Crystal  Space group  Case  Functional  Remark  Result  expt.
Ba2ZrTiO6  P4/mmm, #123  initial space group P4/mmm  DFT-PBE  -  calculated band gap Eg 1.9 eV  Ba2ZrTiO6 (alloy, Pm-3m): band gap = 3.3 eV (diffuse reflectance)
YSc  P-6m2  -  DFT-PBEsol  -  mean atomic volume 27 Å^3/atom  -
LiLaZn4Ge4  P4mm  -3% uniaxial strain along [110]  DFT-PBEsol  -  a-axis length 4.196 Å; c-axis lattice parameter 10.56 Å; theoretical density 6.237 g/cc; average nearest-neighbor distance 2.584 Å; d_min(Ge–first shell) 2.379 Å; d_max from Ge to its first coordination shell 2.593 Å  -
In3AlP4  P-43m, #215  -  DFT-r2SCAN  -  mh* (harmonic average over directions) 0.259 m₀  -
TiVO4  Pmmm, #47  -  DFT-r2SCAN  -  near-Fermi-level density of states (DOS, window half-width ≈ 0.4 eV) 0.311 states/eV per atom; spin polarisation of the electronic states near the Fermi level 99.63 %; largest atomic spin magnetic moment 1.098 μ_B  -
WVO4  Pmn21  -  BLYP  -  net magnetic moment μ 0.3 Bohr magnetons per atom  -
Al3PNSb  P3m1, #156  -  DFT-PBE  -  theoretical density 3.526 g/cc; average nearest-neighbor distance 2.194 Å; a-axis length 3.717 Å; c-axis lattice parameter 9.747 Å; average of the 4 shortest interatomic distances from the N site 2.107 Å  -
InScN2  P3m1  on the lattice of InAlN2  HSE03  -  calculated minimum direct energy gap 2.877 eV  -
Sc2Sb2Se3Te3  R3m, #160  -  DFT (LDA)  -  mean atomic volume 27 Å^3/atom  -
PbO  -  two-dimensional structure, isotropic in-plane strain of +0.5%  HSE06@PBE  -  calculated band gap Eg 3.6 eV  -
InGaS2  P-6m2, #187  cell parameters taken from InGaSe2  HSE03  -  calculated band gap Eg 1.2 eV  -
Cd2As2O7  C2/m, #12  cell parameters taken from Mg2As2O7  PBE0  -  calculated band gap Eg 4.5 eV  -
SnSi2Ge3  Imm2, #44  (001)-plane biaxial strain: +2.4%  DFT-PBE  -  strain energy Es 9.720 meV atom⁻¹; average in-plane stress (σxx + σyy)/2 (tensile > 0) 2.532 GPa  -
InGa3Se3S  P3m1  at 4.5 GPa  GW (G0W0@PBEsol)  -  calculated band gap Eg 1.3 eV  -
ScAlN2  R-3m, #166  -  RPBE  doubtful: it includes the strain energy of another functional's geometry  formation energy from the elements -1.5 eV per atom  -
HfO2  Pca2_1, #29  uniaxial strain ∥ [100]: +1.6%  HSE06@PBE  -  calculated minimum direct energy gap 6.495 eV  unstrained HfO2 (phase not stated): smallest direct gap = 5.9 eV
2H-AlP  -  -  SevenNet-l3i5 (machine-learned potential)  -  mean atomic volume 21 Å^3/atom  -
HfVO4  P-4m2  -  MACE-MPA-0+D3(BJ) (machine-learned potential)  -  minimum optical phonon frequency ω_min at the Γ point (imaginary modes negative) -161.6 1/cm  -
B2NAs  P-6m2  -  vdW-DF-C09  without LO-TO splitting  highest optical phonon frequency at Γ 1200 1/cm  -
Cr2Si  P-3m1, #164  (11-20)-plane biaxial strain: -0.8%  DFT-PBE  doubtful  a-axis length 4.064 Å; c-axis lattice parameter 4.917 Å; theoretical density 6.192 g/cc; average nearest-neighbor distance 2.434 Å; d_min(Cr–first shell) 2.421 Å; d_max from Cr to its first coordination shell 2.940 Å  -
Ge3Si3N8  R3  -1.2% biaxial strain in the (0001) plane  DFT-r2SCAN  -  calculated minimum direct energy gap 3.762 eV  -
GeSe  -  two-dimensional structure  PET-OMAD-S (machine-learned potential)  -  mean 2D Young's modulus 32.47 N/m  -
CrMoN2  P3m1, #156  uniaxial strain ∥ [1-100]: -2%  TPSS  -  mean atomic volume 9 Å^3/atom  -
Ag2HfWS6  R3, #146  -  DFT-r2SCAN  -  CBM effective mass 0.54 m₀  -